First-principles data

Calculations on trigonal InAlB2N4 in #156 with GGA-PBEsol yield an atomic volume of 9.2 Å³ per atom. In experiments on unstrained CaMnBi2 (P4/nmm), the volume is 28.05 Å³/atom (diffraction). Calculations on CaMnBi2 in P4/nmm (+2.4% biaxial strain in the (100) plane) with MACE-MPA-0 (machine-learned potential) yield an atomic volume of 28.9 Å³ per atom.